Calculated properties

With GGA-PBEsol, we obtain for NaInB2C2 (P-3m1) (at 3 GPa) an average volume per atom of 10.6 Å3/atom.

With r2SCAN+rVV10, we obtain for orthorhombic Ca2BiTaO6 (Pmm2, No. 25) an average volume per atom of 16.1 Å3/atom.

With GGA-PBEsol, we obtain for rhombohedral In2GaAlS6 (R3, No. 146) (R3 ordered phase, 50% dissimilar pairs) an average volume per atom of 19.7 Å3/atom.

Experimentally, Ru (P63/mmc) has a volume of 13.55 Å³/atom (diffraction). Calculations on Ru (Fm-3m) with GGA-PBE yield an average volume per atom of 14.0 Å3/atom.

Experimentally, YTaO4 (P2/c) has a volume of 12.21 Å³/atom (diffraction). Calculations on fergusonite YTaO4 (C2/c, No. 15) with GGA-PBEsol yield an average volume per atom of 12.1 Å3/atom.

Experimentally, Ir (Fm-3m) at ambient pressure has a volume of 14.15 Å³/atom (diffraction). With GGA-PBEsol, we obtain for hcp Ir (P63/mmc) (at 15 GPa) an average volume per atom of 13.7 Å3/atom.

When Ti3C2Si (P63/mmc) is measured, the volume is 11.96 Å³/atom (diffraction). Calculations on Ti3C2Si MAX phase with PET-OMat-S (machine-learned potential) yield an average volume per atom of 12.1 Å3/atom.

Calculations on orthorhombic NbHfP (Pnma, No. 62) with SevenNet-l3i5 (machine-learned potential) yield an average volume per atom of 17.3 Å3/atom.

Calculations on trigonal Zr8Mo4CN3 (P-3m1, No. 164) (under 16 GPa) with PET-OMAD-S (machine-learned potential) yield an average volume per atom of 14.4 Å3/atom.

Calculations on orthorhombic NbMoCo2 (Cmmm, No. 65) with LDA yield an average volume per atom of 12.7 Å3/atom.

As measured, Co (Fm-3m) has a volume of 11.17 Å³/atom (diffraction). Calculations on fcc Co with RPBE yield an average volume per atom of 11.3 Å3/atom.

Calculations on tetragonal Na2Zn2CSe (P4mm, No. 99) (+2.4% [001] uniaxial strain) with GGA-PBEsol yield an average volume per atom of 17.7 Å3/atom.

Calculations on trigonal ordered Ge1.5Si1.5N4 (P3, No. 143) with GGA-PBEsol yield an average volume per atom of 11.6 Å3/atom.

Calculations on orthorhombic K2YTe2F (Cmmm, No. 65) with BLYP yield an average volume per atom of 33.4 Å3/atom.

With GGA-PBEsol, we obtain for CsTlF3 (Fm-3m) (-0.8% biaxial strain in the (110) plane) an average volume per atom of 21.0 Å3/atom.

With rev-vdW-DF2, we obtain for monoclinic ordered Sn0.75Ge0.25Se (Pm, No. 6) ((001) plane strained biaxially by +0.5%) an average volume per atom of 26.5 Å3/atom.